DFT results

PET-OMAD-S (machine-learned potential) run on yttrium lead sulfide Y3PbS4 (space group Pm-3m) finished: mean atomic volume = 21.7 A^3/atom
MACE-MPA-0 (machine-learned potential) run on zinc-blende SnGe, biaxially strained by -1.6% in the (001) plane finished: mean atomic volume = 28.1 A^3/atom
PET-OMAD-S (machine-learned potential) run on In4SbP3 (space group P-43m) finished: mean atomic volume = 27.5 A^3/atom
optB88-vdW run on NaCl-type barium selenide, at 3 GPa finished: mean atomic volume = 34.8 A^3/atom; vs measured: BaSe (Fm-3m) at ambient pressure: volume = 35.94 Å³/atom (diffraction)
r2SCAN+D3(BJ) run on SrGaSiH (space group P3m1), biaxially strained by -1% in the (0001) plane finished: mean atomic volume = 18.2 A^3/atom; vs measured: unstrained SrGaSiH (P3m1): volume = 19.00 Å³/atom (diffraction)
PBE run on C15 LaPt2 (space group Fd-3m) finished: mean atomic volume = 20.2 A^3/atom; vs measured: volume = 19.43 Å³/atom (diffraction)
PET-OMAD-S (machine-learned potential) run on antifluorite rubidium telluride (space group Fm-3m) finished: mean atomic volume = 49.9 A^3/atom
LDA run on face-centered cubic gold finished: mean atomic volume = 16.6 A^3/atom; vs measured: volume = 16.88 Å³/atom (293 K, diffraction)
SevenNet-l3i5 (machine-learned potential) run on RuO2 (space group P42/mnm), +1% uniaxial strain along [001] finished: mean atomic volume = 10.8 A^3/atom; vs measured: unstrained RuO2 (P42/mnm): volume = 10.46 Å³/atom (diffraction)
MACE-MPA-0 (machine-learned potential) run on rock-salt cadmium telluride (space group Fm-3m) finished: mean atomic volume = 29.0 A^3/atom; vs measured: CdTe (F-43m): volume = 34.01 Å³/atom (diffraction)
r2SCAN run on beta-lead(II) fluoride, at 20 GPa finished: mean atomic volume = 14.5 A^3/atom; vs measured: PbF2 (Fm-3m) at ambient pressure: volume = 17.46 Å³/atom (diffraction)
PBEsol run on B2 TiRu (space group Pm-3m), biaxially strained by +2% in the (110) plane finished: mean atomic volume = 14.5 A^3/atom; vs measured: unstrained TiRu (Pm-3m): volume = 14.42 Å³/atom (diffraction)
PBEsol run on MgCu2 intermetallic (space group P6/mmm) finished: mean atomic volume = 13.9 A^3/atom; vs measured: MgCu2 (Fd-3m): volume = 14.42 Å³/atom (diffraction)
PBEsol run on calcium aluminum silicide Ca3Al2Si2 (space group Immm) finished: mean atomic volume = 23.8 A^3/atom; vs measured: volume = 23.85 Å³/atom (diffraction)
WC run on KNa3Cl4 (space group Pm-3m) finished: mean atomic volume = 24.9 A^3/atom
vdW-DF-cx run on wurtzite ZnO (space group P63mc) finished: mean atomic volume = 11.9 A^3/atom; vs measured: volume = 11.90 Å³/atom (298 K, diffraction)
PET-OMAD-S (machine-learned potential) run on yttrium titanium nitride YTiN2 (space group P4/mmm) finished: mean atomic volume = 11.8 A^3/atom
PBEsol+D3(BJ) run on gallium aluminum phosphide GaAl2P3 (space group P3m1) finished: mean atomic volume = 20.1 A^3/atom
r2SCAN+D3(BJ) run on GeSiC2 (space group P-6m2) finished: mean atomic volume = 15.0 A^3/atom
PET-OMAD-S (machine-learned potential) run on InGaN2 (space group R3m) finished: mean atomic volume = 13.4 A^3/atom
PBE run on tin dioxide (space group Cc) finished: mean atomic volume = 23.3 A^3/atom; vs measured: SnO2 (P42/mnm): volume = 11.92 Å³/atom (diffraction)
PET-OMAD-S (machine-learned potential) run on mercury cadmium sulfide HgCdS2 (space group R3m) finished: mean atomic volume = 25.0 A^3/atom
PBE+D4 run on cubic BAs (space group F-43m) finished: mean atomic volume = 13.5 A^3/atom; vs measured: volume = 13.63 Å³/atom (diffraction)
PET-OMat-S (machine-learned potential) run on hcp magnesium finished: mean atomic volume = 22.7 A^3/atom; vs measured: volume = 23.79 Å³/atom (diffraction)